Q: What does DFT-PBE give for In₂PSb (space group P3m1, No. 156)?
A: The lattice constant a is 4.439 Å, the lattice constant c is 7.332 Å, the density is 5.075 g/cm³, the mean distance to the nearest neighbour is 2.661 Å and the mean distance from P to its 4 nearest neighbours is 2.651 Å.

Q: What does DFT-PBEsol give for wurtzite ZnSe (space group P6₃mc, No. 186)?
A: The lattice constant a is 3.979 Å and the lattice constant c is 6.540 Å.
Measurements on ZnSe (P63mc) find a = 3.996, c = 6.54 Å (hexagonal).

Q: What does DFT-PBEsol give for Nb substituting for Ti in HfTiO4 (space group Pmc21) (1 in 4)?
A: The lattice constant a is 3.903 Å, the lattice constant b is 9.283 Å, the lattice constant c is 6.225 Å, the mean distance from the doped site to its 5 nearest neighbours is 1.942 Å and the change in volume per atom is 2.782 %.

Q: What does DFT-r2SCAN give for Cu2InGaO4 (space group Pmma)?
A: The lattice constant a is 11.48 Å, the lattice constant b is 3.129 Å and the lattice constant c is 5.465 Å.

Q: What does DFT-r2SCAN give for Ta₅Si₃ (space group Fmmm, No. 69)?
A: The lattice constant a is 9.235 Å, the lattice constant b is 9.235 Å and the lattice constant c is 11.87 Å.

Task: estimate the DFT-r2SCAN result for fluorine incorporated on the oxygen sublattice (F_O) in Ga₂O₃ (space group Ia3̄, No. 206) (1 out of 24).
Answer: lattice constant a 9.325 Å, mean distance from the doped site to its 4 nearest neighbours 2.166 Å and change in volume per atom 1.975 %

Task: estimate the DFT-r2SCAN result for hafnium incorporated on the niobium sublattice (Hf_Nb) in TiNbCuAl₅ (space group P4/mmm, No. 123) (1 out of 4).
Answer: lattice constant a 3.822 Å, lattice constant c 8.559 Å, mean distance from the doped site to its 12 nearest neighbours 2.889 Å and change in volume per atom 1.300 %

Task: estimate the DFT-PBEsol result for WSiC₂ (space group P3m1, No. 156).
Answer: lattice constant a 3.088 Å and lattice constant c 5.583 Å

Task: estimate the DFT-r2SCAN result for oxygen incorporated on the nitrogen sublattice (O_N) (next to 6 Zr) in Hf₃Zr₄N₇ (space group P1̄, No. 2) (1 out of 14).
Answer: lattice constant a 3.215 Å, lattice constant b 7.210 Å, lattice constant c 7.928 Å, mean distance from the doped site to its 6 nearest neighbours 2.349 Å and change in volume per atom 0.034 %

Task: estimate the DFT-PBEsol result for arsenic incorporated on the selenium sublattice (As_Se) in a sheet of Ge₂S₃Se (1 out of 6).
Answer: lattice constant a 3.362 Å, lattice constant b 6.023 Å, height between the outermost atoms 3.259 Å, mean distance from the doped site to its 3 nearest neighbours 2.654 Å and change in area per atom -1.014 %

Task: estimate the DFT-PBE result for rock-salt TiN (space group Fm-3m).
Answer: lattice constant a 4.247 Å, density 5.366 g/cm³, mean distance to the nearest neighbour 2.123 Å and shortest distance between two atoms 2.123 Å
In the lab, it shows a = 4.241 Å (powder, diffraction database) and a density of 5.43 g/cm³ (theoretical (fully dense) value).

Q: What does DFT-PBEsol give for oxygen incorporated on the nitrogen sublattice (O_N) (next to 1 Mg and 3 Sn) in MgSnN₂ (space group P3m1, No. 156) (25% O-doped)?
A: The lattice constant a is 3.497 Å, the lattice constant c is 5.464 Å, the mean distance from the doped site to its 4 nearest neighbours is 2.162 Å and the change in volume per atom is 3.058 %.

Task: estimate the DFT-PBE result for HfZr₄N₅ (space group R3̄m, No. 166).
Answer: lattice constant a 3.237 Å and lattice constant c 39.81 Å

Task: estimate the DFT-r2SCAN result for In₂GaTe₃ (space group P3̄m1, No. 164).
Answer: lattice constant a 4.323 Å and lattice constant c 10.64 Å

Task: estimate the DFT-PBEsol result for Ag₃Br₂I (space group I4/mmm, No. 139).
Answer: lattice constant a 4.115 Å, lattice constant c 17.18 Å, density 6.967 g/cm³, mean distance to the nearest neighbour 2.811 Å and shortest distance between two atoms 2.762 Å

Task: estimate the DFT-PBEsol result for nitrogen incorporated on the oxygen sublattice (N_O) (site 1 of 3) in HfSi₃O₈ (space group C2/m, No. 12) (12.5% N-doped).
Answer: lattice constant a 8.622 Å, lattice constant b 5.771 Å, lattice constant c 4.362 Å, mean distance from the doped site to its 3 nearest neighbours 1.902 Å and change in volume per atom 1.298 %

Q: What does DFT-PBEsol give for HfZrC2 (space group P4/nmm)?
A: The lattice constant a is 3.280 Å, the lattice constant c is 9.276 Å, the density is 9.776 g/cm³, the mean distance to the nearest neighbour is 2.303 Å and the shortest distance between two atoms is 2.291 Å.

Q: What does DFT-PBE give for W substituting for Ta in TaMoN (space group P4/nmm) (12.5% W)?
A: The lattice constant a is 3.086 Å, the lattice constant c is 7.822 Å, the mean distance from the doped site to its 5 nearest neighbours is 2.209 Å and the change in volume per atom is -0.423 %.

Q: What does DFT-PBEsol give for Sn substituting for Bi in Li2NbBiO6 (space group R-3) (25% Sn)?
A: The lattice constant a is 5.204 Å, the lattice constant c is 14.26 Å, the mean distance from the doped site to its 6 nearest neighbours is 2.072 Å and the change in volume per atom is -0.641 %.

Q: What does DFT-PBEsol give for tungsten incorporated on the molybdenum sublattice (W_Mo) (3-fold site) in Hf₂Mo₂C₃ (space group R3m, No. 160) (1 out of 8)?
A: The lattice constant a is 3.121 Å, the lattice constant c is 30.45 Å, the mean distance from the doped site to its 3 nearest neighbours is 2.115 Å and the change in volume per atom is 0.014 %.

Task: estimate the DFT-PBEsol result for phosphorus incorporated on the oxygen sublattice (P_O) (next to 1 Sc and 2 Ta) in ScTaO₄ (space group Cmmm, No. 65) (1-in-16 doping, with -3% equibiaxial strain parallel to (100), a {110} plane of the underlying tetragonal lattice).
Answer: lattice constant a 6.647 Å, lattice constant b 6.659 Å, lattice constant c 3.019 Å, mean distance from the doped site to its 3 nearest neighbours 2.184 Å and change in volume per atom -1.149 %

Task: estimate the DFT-PBEsol result for AuNiPdSn (space group P3m1, No. 156).
Answer: lattice constant a 3.990 Å, lattice constant c 5.155 Å, density 11.23 g/cm³, mean distance to the nearest neighbour 2.510 Å and shortest distance between two atoms 2.489 Å

Task: estimate the DFT-PBEsol result for Pd3Ag (space group I4/mmm).
Answer: lattice constant a 3.898 Å, lattice constant c 7.911 Å, density 11.80 g/cm³, mean distance to the nearest neighbour 2.756 Å and shortest distance between two atoms 2.756 Å

Q: What does DFT (LDA) give for ReO₃ (space group R3̄m, No. 166) (remark: doubtful)?
A: The lattice constant a is 5.305 Å, the lattice constant c is 6.492 Å, the mean distance to the nearest neighbour is 1.875 Å and the mean distance from Re to its 6 nearest neighbours is 1.875 Å.

Task: estimate the DFT-PBE result for aluminum incorporated on the silicon sublattice (Al_Si) (3-fold site) in Ni₇Si₄ (space group P6̄m2, No. 187) (8.33% Al-doped).
Answer: lattice constant a 3.873 Å, lattice constant c 9.870 Å, mean distance from the doped site to its 3 nearest neighbours 2.298 Å and change in volume per atom 0.765 %

Task: estimate the DFT-PBE result for HfSnS2Se2 (space group C2).
Answer: lattice constant a 8.682 Å, lattice constant b 10.49 Å and lattice constant c 6.076 Å

Q: What does DFT-PBEsol give for fluorine incorporated on the oxygen sublattice (F_O) in NiO (space group R3̄m, No. 166) (1 out of 14)?
A: The lattice constant a is 2.935 Å, the lattice constant c is 7.127 Å, the mean distance from the doped site to its 6 nearest neighbours is 2.159 Å and the change in volume per atom is 1.305 %.

Q: What does DFT-PBEsol give for GeSb₂Te₄ (space group R3̄m, No. 166)?
A: The lattice constant a is 4.252 Å and the lattice constant c is 38.72 Å.
In the lab, it shows a = 4.25, c = 41 Å (selected-area electron diffraction).

Task: estimate the DFT-PBEsol result for zirconium incorporated on the tungsten sublattice (Zr_W) (site 2 of 4) in W₄Ge₃Si₅ (space group Cm, No. 8) (1 out of 12).
Answer: lattice constant a 8.639 Å, lattice constant b 3.247 Å, lattice constant c 12.66 Å, mean distance from the doped site to its 10 nearest neighbours 2.711 Å and change in volume per atom 1.468 %

Task: estimate the r2SCAN+rVV10 result for PbHgS₂ (space group R3m, No. 160).
Answer: lattice constant a 4.064 Å and lattice constant c 22.51 Å

Q: What does DFT-r2SCAN give for N substituting for O in CuO (space group P42/mmc) (6.25% N)?
A: The lattice constant a is 2.895 Å, the lattice constant c is 5.128 Å, the mean distance from the doped site to its 4 nearest neighbours is 1.899 Å and the change in volume per atom is -0.391 %.

Task: estimate the DFT-r2SCAN result for Zn substituting for Ga in GaAlNP (space group Pmm2) (1 in 8).
Answer: lattice constant a 3.414 Å, lattice constant b 3.542 Å, lattice constant c 4.994 Å, mean distance from the doped site to its 4 nearest neighbours 2.219 Å and change in volume per atom -0.205 %